DFT results

DFT-LDA predicts that Pb5SnS5Se [P3m1] (+1.2% biaxial strain in the (0001) plane) has an average volume per atom of 26 A^3/atom.
mBEEF predicts that AlW2Si3 [P4mm] has a theoretical E_g of 0.0 eV.
MN15 gives CdZnSrF6 [P312] (+1% biaxial strain in the (0001) plane) a theoretical direct band gap of 8.495 eV, an energy difference ΔE with respect to the unstrained lattice of 0.400 meV atom⁻¹ and a half-trace of the in-plane stress tensor (compression negative) of 0.712 GPa.
r2SCAN+rVV10 predicts that Ti4PtAg [Cmmm] has an E_form of -0.4 eV per atom.
MACE-MPA-0 (machine-learned potential) gives Y6C3Se2S [C2/m] an average volume per atom of 20 A^3/atom.
DFT (PBEsol) gives Ni4Ti2ZrHfGe4 [Pm] an average volume per atom of 15 A^3/atom.
DFT (r2SCAN) predicts that Al2Cu3Ni [Cmmm] has an E_form of -0.3 eV per atom.
PET-OMat-S (machine-learned potential) predicts that Cu2SiSe3 [Imm2] has a G_H of 27.26 GPa, a Hill Young's modulus E_H of 71.65 GPa, a Poisson's ratio (Voigt–Reuss–Hill average) of 0.314, a polycrystalline longitudinal elastic wave velocity v_l of 4.447 km/s, a speed of sound (shear waves, polycrystal) of 2.316 km/s and a Debye temperature from elastic wave velocities of 278.1 K.
PET-OMat-S (machine-learned potential) gives Mo4Cu3Pt [Cmm2] (remark: without LO-TO splitting) a highest-frequency Γ mode without LO–TO splitting of 237 cm⁻¹.
AM05 gives Ti4SiC2S [P-6m2] a density of electronic states g(E) within roughly 0.2 eV on either side of the Fermi level of 0.334 states/eV per atom.
DFT (r2SCAN) gives ZnCdMgO3 [P6_3mc] a directionally averaged hole effective mass (harmonic mean) of 0.946 m0.
DFT (PBEsol) predicts that BiInY6O2 [Fm-3m] has a polycrystalline longitudinal elastic wave velocity v_l of 4.292 km/s, a speed of sound (shear waves, polycrystal) of 2.123 km/s and a Debye temperature from elastic wave velocities of 256.2 K.
hybrid DFT (HSE06) predicts that AlHg2CuS4 [I-42m] has a theoretical direct band gap of 1.485 eV.
DFT (r2SCAN) predicts that CaAu2As2 [I4/mmm] has a ρλ product along [001] of 12.44 10⁻¹⁶ Ω m².
PET-MAD-S 1.6 (machine-learned potential) gives V2NbTa2 [Amm2] a bulk modulus of 145 GPa.
DFT-LDA gives full-Heusler SnCo2Sc a density of electronic states g(E) within roughly 0.2 eV on either side of the Fermi level of 0.468 states/eV per atom, a mean magnitude of the group velocity on the Fermi surface of 3.556 10⁵ m/s, a degree of spin polarisation around E_F of 56.67 % and a max. atomic spin moment m_s of 0.588 μ_B. Measurements on it find an ordered moment of 0.55 μB (for Co, magnetization at 5 K).
LAK predicts that InAl3N3P [Pm] (-0.75% biaxial strain in the (001) plane) has a theoretical direct band gap of 0.596 eV.
DFT (PBEsol) gives BaZnCd3 [I4mm] an E_form of -0.2 eV per atom.
BEEF-vdW gives PdMoTa2 [P4/mmm] an average volume per atom of 17 A^3/atom.
DFT-LDA predicts that Ga2Cu2Ba [I4/mmm] (remark: doubtful: it includes the strain energy of another functional's geometry) has an E_form of -0.2 eV per atom.
DFT (PBEsol) gives PbSnSeTe [C2/m] an average volume per atom of 30 A^3/atom.
optB86b-vdW gives NiIrMnMo [Pmmm] (remark: doubtful: it includes the strain energy of another functional's geometry) an E_form of -0.2 eV per atom.
HISS gives GaIn3AsPSb2 [Cm] (-1% biaxial strain in the (001) plane) a theoretical E_g of 0.5 eV.
mTASK predicts that MgZn3Si4As8 [P1] has a directionally averaged hole effective mass (harmonic mean) of 0.305 m0.
DFT (PBEsol) predicts that AuAgNa6O2 [P-6m2] has an average electron effective mass of 0.80 m0.
hybrid DFT (HSE06) gives SnZnAu2Mg [P3m1] (remark: doubtful) a density of electronic states g(E) within roughly 0.2 eV on either side of the Fermi level of 0.191 states/eV per atom.
EAM (force field) gives Al7Cu2 [P-31m] a bulk modulus of 97 GPa.
WC gives InZr3N [Pmmm] an E_form of -1.1 eV per atom.
HISS predicts that AlGa2PSb2 [P3m1] (-1% biaxial strain in the (10-10) plane) (remark: doubtful) has a theoretical E_g of 0.4 eV.
DFT (PBEsol) gives GaLiSi [P6_3/mmc] (remark: without LO-TO splitting) a highest-frequency Γ mode without LO–TO splitting of 415 cm⁻¹.
DFT (PBEsol) predicts that Al5Ag3 [P-6m2] has a lowest optical-branch frequency at the BZ center (negative for an imaginary mode) of 34.38 cm⁻¹, a phonon-induced electrical resistivity parallel to the basal plane at 300 K of 9.714 uOhm cm, a c-axis electron-phonon resistivity at 300 K of 12.39 uOhm cm, an electron-phonon mass enhancement parameter λ of 0.439 and an electronic mean free path ℓ at 300 K of 11.43 nm.
DFT (PBEsol) gives AlAuSe2 [P2/c] an E_form of -0.5 eV per atom.